[HSE06@PBE] GeSiO4 [Cmmm], +2% uniaxial strain along [100]: computed electronic band gap = 4.5 eV
[GW (G0W0 from PBE)] HfZrSi2O8 [Amm2]: computed electronic band gap = 4.6 eV
[GGA-PBE] cubic ReMgSrBaO6 [F-43m], +1.5% [001] uniaxial strain, lateral dimensions fixed: computed electronic band gap = 0.0 eV
[PBE0] orthorhombic ordered Hf0.25Zr0.75O2 [Pmmm], 9 GPa: computed electronic band gap = 5.9 eV
[B3PW91] WMoS2Se2 [P-6m2], +3% biaxial strain in the (0001) plane: computed electronic band gap = 0.8 eV [measured: WMoS2Se2 (alloy, P63/mmc): optical gap 1.74 eV (nanostructure, UV-Vis absorbance)]
[r²SCAN] cubic perovskite sodium metatantalate, +3% (001) biaxial strain, out-of-plane dimension fixed: computed electronic band gap = 2.5 eV [measured: unstrained NaTaO3 (perovskite, Pnma): band gap 4.0 eV (powder, solid-state synthesis at 850 °C)]
[WC] beta1-AlCu3, lattice parameters set to Ni3Al values: computed electronic band gap = 0.0 eV
[WC] monoclinic GeSi13 [Cm]: computed electronic band gap = 0.5 eV
[BLYP] tetragonal MoW2Ta2 [I4mm], +3% (001) biaxial strain, out-of-plane dimension fixed: computed electronic band gap = 0.0 eV
[rev-vdW-DF2] GeZrO3 [I4/m], at 1 GPa: computed electronic band gap = 1.8 eV
[GW (G0W0 from PBEsol)] trigonal HfIn2MgO6 [P-3m1], [11-20] axis strained uniaxially by +2.25%: computed electronic band gap = 2.8 eV
[LDA] BiSb3Te6, freestanding sheet, strained +1.5% along both in-plane axes: computed electronic band gap = 0.6 eV
[HSE06@PBE] hexagonal AgYO2 [P63/mmc], biaxial ε∥ = +1.2%, (0001) plane: computed electronic band gap = 3.8 eV
[PW91] HfMo [P-6m2], on the lattice of HfV: computed electronic band gap = 0.0 eV
[rVV10] monoclinic ordered SnS0.25Se0.75 [Pm] (remark: doubtful: the gap is so narrow that the bands may be crossed or inverted): computed electronic band gap = 0.1 eV [measured: SnS0.25Se0.75 (alloy, Pnma): band gap 0.99 eV (77 K)]
[HSE06@PBE] defect chalcopyrite cadmium selenogallate: computed electronic band gap = 2.3 eV [measured: band gap 2.43 eV (defect chalcopyrite, 298 K)]
[r2SCAN+rVV10] hexagonal ordered Hf0.5Ti0.5N [P-6m2], +2% [1-100] uniaxial strain, lateral dimensions fixed: computed electronic band gap = 0.0 eV
[r2SCANh] monoclinic ZrSnGe2Si2N8 [Pm], biaxial ε∥ = +1.5%, (010) plane: computed electronic band gap = 2.7 eV
[HSE06@PBE] scheelite strontium tungsten oxide, 10 GPa: computed electronic band gap = 6.3 eV
[GGA-PBE] tetragonal ordered Hf0.25Zr0.75S2 [I-42m], 1 GPa: computed electronic band gap = 0.9 eV
[GGA-PBEsol] tetragonal TiHfSr3O7 [I4mm], [100] axis strained uniaxially by +2.4%: computed electronic band gap = 1.8 eV
[rev-vdW-DF2] RuIr [P-6m2]: computed electronic band gap = 0.0 eV
[r²SCAN] BaCaTi2O6 [P4/mmm], on the lattice of SrCaTi2O6: computed electronic band gap = 2.3 eV
[GGA-PBE] monoclinic ordered Sc0.25Ga0.25Al0.5N [Pm], biaxial ε∥ = +1.5%, (010) plane: computed electronic band gap = 3.0 eV